DFT results

| formula | space group | system | theory | result | expt. |
|---|---|---|---|---|---|
| Mo3S3Se2Te | Cm | -1.5% biaxial strain in the (001) plane | LDA | theoretical minimum direct band gap 1.296 eV | - |
| ordered Sc₀.₅Al₀.₅N | P4̄m2, #115 | under 8 GPa pressure | r²SCANh | theoretical minimum direct band gap 4.125 eV | - |
| aluminum nitride (AlN) | R3m, #160 | +1.6% [0001] uniaxial strain | HSE | theoretical minimum direct band gap 5.517 eV | AlN (F-43m): smallest direct gap = 5.93 eV (film, spectroscopic ellipsometry) |
| lead bromide (PbBr₂) | Fm3̄m, #225 | - | revPBE0 | theoretical minimum direct band gap 4.638 eV | PbBr2 (Pnma): band gap = 4.1 eV (8 K, two-photon excitation spectroscopy) |
| Zr-Au-In compound ZrAuIn | F4̄3m, #216 | -2.25% biaxial strain parallel to (111) | LDA (VWN) | theoretical minimum direct band gap 0.386 eV | - |
| cadmium mercury zinc telluride (CdHgZn₂Te₄) | P4̄2m, #111 | - | evGW0@r²SCAN | theoretical minimum direct band gap 1.332 eV | - |
| MgZrN2 | I41/amd | -1% biaxial strain in the (001) plane | GLLB-SC | theoretical minimum direct band gap 2.119 eV | - |
| AsLi₂PSr₂ | P6̄m2, #187 | in the unit cell of Li₂Ba₂PAs | HSE | theoretical minimum direct band gap 1.437 eV | - |
| cadmium lead sulfide (CdPb₄S₅) | Immm, #71 | in the unit cell of MgPb₄S₅ | HSE | theoretical minimum direct band gap 1.235 eV | - |
| F₅Fr₂NbO | I4mm, #107 | -1.5% [100] uniaxial strain | HSE | theoretical minimum direct band gap 6.287 eV | - |
| calcium lead hafnium oxide (CaPbHf₂O₆) | Imm2, #44 | +3% biaxial strain parallel to (100), zero out-of-plane strain | BLYP | theoretical minimum direct band gap 3.517 eV | - |
| tin bismuth telluride (SnBi₂Te₄) | R3̄m, #166 | - | DD-r²SCANH | theoretical minimum direct band gap 0.847 eV | - |
| silver bismuth gallium telluride (Ag₂BiGaTe₄) | I4̄, #82 | - | RS-DDH+SOC | theoretical minimum direct band gap 0.910 eV | - |
| h-BN | P63/mmc | +4.5% shear strain between [0001] and [1-100] | GW (G0W0 from HSE06) | theoretical minimum direct band gap 6.845 eV | BN (hexagonal layered, P63/mmc): smallest direct gap = 6.36 eV (film, 300 K, photocurrent excitation spectroscopy) |
| FO₂V | Imma, #74 | - | r²SCAN+SOC | theoretical minimum direct band gap 0.611 eV | - |
| Bi2Sb4O8S | P-1 | - | DD-r²SCANH+SOC | theoretical minimum direct band gap 3.408 eV | - |
| CuGa3P2S2 | P-4m2 | on the lattice of CuIn3P2S2 | HSE12 | theoretical minimum direct band gap 1.297 eV | - |
| B4N3P | Cm | - | r²SCANh | theoretical minimum direct band gap 1.883 eV | - |
| Ga3AlP4 | P3m1 | - | r²SCAN0 | theoretical minimum direct band gap 3.258 eV | - |
| calcium magnesium aluminum nitride (CaMg₂Al₂N₄) | Cm, #8 | - | AK13 | theoretical minimum direct band gap 3.616 eV | - |
| As₂STe₂ | R3̄m, #166 | - | HSE06+D3 | theoretical minimum direct band gap 1.058 eV | - |
| SrPb2S3 | P-3m1 | on the lattice of SrPb2Se3 | GGA-PBEsol | theoretical minimum direct band gap 1.186 eV | - |
| ordered MgS₀.₂Se₀.₈ | R3m, #160 | - | HSE | theoretical minimum direct band gap 3.643 eV; directionally averaged hole effective mass (harmonic mean) 0.661 m_e | - |
| ILaS | R3̄m, #166 | - | TM | theoretical minimum direct band gap 2.971 eV | - |